At the r2SCAN+U level, CoNbF6 [P-1] shows a mean atomic volume of 13.8 Å³ per atom. According to r2SCAN+rVV10, CdI2-type silicon(IV) sulfide [P-3m1] has a mean atomic volume of 18.3 Å³ per atom. Measurements on SiS2 (I-42d) find a volume of 21.34 Å³/atom (diffraction).